compound; symmetry; case; method; remark; result; lab value
RbHgF2Br; P2_1/m; (010)-oriented surface, 4.8 Å film; HSE06; -; calculated minimum direct band gap 4.059 eV; -
NaH2I; P2_1/m; freestanding sheet, 3 layers; HSE06+D3; doubtful: the cell may not be fully relaxed; calculated minimum direct band gap 5.472 eV; -
PbSbO2I; P21/m; (110) surface, 11.0 Å film; MS0; -; calculated minimum direct band gap 2.610 eV; bulk PbSbO2I (alloy, I4/mmm): band gap = 2.48 eV (UV/Vis diffuse reflectance)
Hg3STe2; Imm2; (100)-oriented surface, 6.7 Å film; LDA; -; calculated minimum direct band gap 0.899 eV; -
Na2MgSnSe4; I-4; (100)-oriented surface, 17.2 Å film; HISS; -; calculated minimum direct band gap 2.982 eV; -
ordered CdS0.2Se0.8; I-4; (100)-oriented surface, 19.1 Å film; HISS; -; calculated minimum direct band gap 1.632 eV; -
NaCdAs; F-43m; -; HISS; -; "calculated minimum direct band gap 0.523 eV; direction-averaged hole mass m_h (harmonic mean) 0.098 mₑ"; -
Sr3SiCl2; Immm; -; HISS; -; "calculated minimum direct band gap 0.843 eV; direction-averaged hole mass m_h (harmonic mean) 0.363 mₑ"; -
Ga3Al2NP4; Cm; -; HSE06; -; calculated minimum direct band gap 1.676 eV; -
NaBeP; P-6m2; (11-20) surface, 14.6 Å film; HSE12s; -; calculated minimum direct band gap 1.777 eV; -
ordered MgS0.5Se0.5; I-42d; (110)-oriented surface, 8.2 Å film; HSE06; -; calculated minimum direct band gap 4.020 eV; -
scheelite-type BaWO4; I41/a; (001) surface, 12.5 Å film; LDA; -; calculated minimum direct band gap 4.428 eV; -
Ca2CdO3; -; (001) thin film, about 10 Å thick ({110} on the underlying cubic axes), with Mg for the outermost Ca; HSE06; -; calculated minimum direct band gap 2.335 eV; -
Ba2SiO2S2; P2_1/m; -; r2SCAN+D4; -; calculated minimum direct band gap 3.602 eV; -
SrPtO3; Cmcm; -; PBEsol; -; calculated minimum direct band gap 0.998 eV; -
RhAsTe; -; (001) thin film, about 12 Å thick, with Bi for the outermost As; HISS; -; calculated minimum direct band gap 0.736 eV; -